r²SCAN run on KZnN (Cmcm) finished: net magnetization = 0.00 μB/atom
HSE run on Al2SiCN2 (Cmc21) finished: theoretical lowest direct bandgap = 4.95 eV
r²SCAN run on CaEuRu4P4 (P4/mmm) finished: modulus of elasticity in shear = 70 GPa, Young's modulus = 168 GPa
r²SCAN run on Cs10Cu9Br6Cl14 (P-1) finished: formation energy = -1.40 eV atom⁻¹
r²SCAN run on BaMg2Cu2Sn2 (R-3m) finished: formation energy = -0.35 eV atom⁻¹
r²SCAN run on NaPrMn2Se4 (Imma) (remark: 4f moments left out) finished: net magnetization = 0.00 μB/atom
HSE run on Co2VO5 (C2/c) finished: maximum local magnetic moment = 3.00 μB, magnetic polarization J = 0.00 T
r2SCAN+U run on BaMn3O4 (Pmn21) finished: noncollinear stabilization energy relative to the most stable collinear configuration = 3.7 meV per magnetic atom, frozen-geometry noncollinear (NCL) energy gain = 3.1 meV per magnetic atom, E(lowest coplanar or collinear) − E(noncoplanar) = 0.0 meV per magnetic atom, energy gain of the lowest magnetic state found (collinear or noncollinear) over the trial's own order = 3.7 meV per magnetic atom, energy gain of the most stable spin configuration, collinear or otherwise, over ferromagnetic alignment = 108 meV per magnetic atom
r²SCAN run on K2NiMnO4 (I-4) finished: net magnetization = 0.12 μB/atom
r²SCAN run on EuCu4P3 (P4/mmm) finished: average volume per atom = 14.9 Å³ per atom [experiment: volume 15.31 Å³/atom (293 K, diffraction)]
r2SCAN+rVV10 run on Rb2CuInBr6 (Fm-3m) finished: average volume per atom = 29.9 Å³ per atom
r2SCAN+rVV10 run on BiAu2InO4 (C2/c) finished: net magnetization = 0.00 μB/atom
r2SCAN+U run on LiNi2FeO4 (P4122) finished: formation energy = -1.59 eV atom⁻¹
r2SCAN+rVV10 run on K2Te5 (Cmcm) finished: modulus of elasticity in shear = 9 GPa, Young's modulus = 23 GPa
r2SCAN+U run on Fe3O4 (I212121) finished: theoretical VBM–CBM gap = 0.92 eV
r²SCAN run on Li4Mo5O10 (P-1) finished: average volume per atom = 9.8 Å³ per atom
r2SCAN+rVV10 run on FeBrF (P21/c) finished: net magnetization = 0.00 μB/atom
r2SCAN+rVV10 run on BaFeF4 (Cmc21) finished: mass density = 5.04 g/cm³, E_coh = 5.10 eV atom⁻¹ [experiment: density 4.74 g/cm³]
GGA-PBE run on CsBaAcCl6 (P-6) finished: average volume per atom = 31.3 Å³ per atom
r2SCAN+U run on Mg4NiO5 (R-3m) (remark: the magnetic order is undecided) finished: maximum local magnetic moment = 1.69 μB, magnetic polarization J = 0.25 T, energy by which FM order is favored over the best competing order = 0.0 meV per magnetic atom
r²SCAN run on V4BeSiSb2 (I4/mcm) finished: formation energy = -0.19 eV atom⁻¹
r²SCAN run on NbNiP (P-62m) finished: mass density = 7.81 g/cm³, E_hull (compound itself excluded from the hull) = 65 meV per atom, E_coh = 5.67 eV atom⁻¹, N(EF) = 0.49 per eV per atom
r²SCAN run on CoNi3Ge3Sb (Pm), non-spin-polarized finished: mass density = 8.42 g/cm³, E_coh = 4.28 eV atom⁻¹, N(EF) = 0.429 per eV per atom
r²SCAN run on BaPbCu2O4 (I4mm) finished: theoretical VBM–CBM gap = 0.00 eV
r²SCAN run on pyrite-type PbO2 (Pa-3) finished: formation energy = -0.93 eV atom⁻¹ [experiment: PbO2 (tetragonal, P42/mnm): formation enthalpy -277.4 kJ/mol (298 K)]
r²SCAN run on BaZnGa (P6/mmm) finished: average volume per atom = 28.7 Å³ per atom
HSE run on Ba2SrBN3 (P4/mmm) finished: theoretical lowest direct bandgap = 1.84 eV
GGA-PBE run on CsPbHfF7 (C2/c) finished: mass density = 6.07 g/cm³, E_hull (compound itself excluded from the hull) = 6 meV per atom, E_coh = 5.02 eV atom⁻¹
r²SCAN run on TmWIr6 (P4/mmm) (remark: 4f moments left out) finished: net magnetization = 0.00 μB/atom
r2SCAN+rVV10 run on NH4FeBr3 (P1) finished: mass density = 3.61 g/cm³, E_hull (compound itself excluded from the hull) = 2 meV per atom, E_coh = 3.24 eV atom⁻¹
GGA-PBE run on CaNi2Si (P63/mmc) finished: modulus of elasticity in shear = 39 GPa, Young's modulus = 101 GPa
r²SCAN run on C3HS5Cl (P1) finished: formation energy = 0.13 eV atom⁻¹